With PBEsol on HSE06 bands with spin–orbit coupling, we obtain for antifluorite Rb2S (at 4 GPa) an electron mobility (directional average, 300 K) of 80.10 cm²/(V s). With PBEsol, we obtain for Ti2NbCN2 [No. 107] an atomic volume of 9.9 Å^3/atom. With PBEsol, we obtain for δ-TiH2 [No. 225] (at 6 GPa) (remark: without LO-TO splitting) a top zone-centre optical mode of 1362 cm^-1. With r2SCAN, we obtain for Cu3Au-type Pt3In (-1% biaxial strain in the (001) plane) an atomic volume of 16.0 Å^3/atom. Measurements on unstrained Pt3In (Pm-3m) find a volume of 15.86 Å³/atom (diffraction). Calculations on B3 ZnO (+1.5% biaxial strain in the (001) plane, other dimensions held) with RPBE yield a calculated direct band gap of 0.605 eV. Measurements on unstrained ZnO (zinc blende, F-43m) find a band gap of 3.27 eV. Calculations on GaBNP [No. 156] (+3.6% biaxial strain in the (0001) plane, other dimensions held) with AM05 (remark: doubtful: the gap is so narrow that the bands may be inverted) yield a directionally averaged hole effective mass (harmonic mean) of 0.369 m_0. Calculations on α-Ti with PBEsol yield a resistivity ρ at 300 K of 52.0 uOhm cm. Experiment gives Ti (P63/mmc) a resistivity of 42 μΩ cm (α, hcp, 293 K). With PET-OMAD-S (machine-learned potential), we obtain for LiScAl6 [Fm-3m] an isotropic aggregate V_S of 4.450 km s⁻¹ and an elastic-constant Debye temperature T_D of 573.9 K.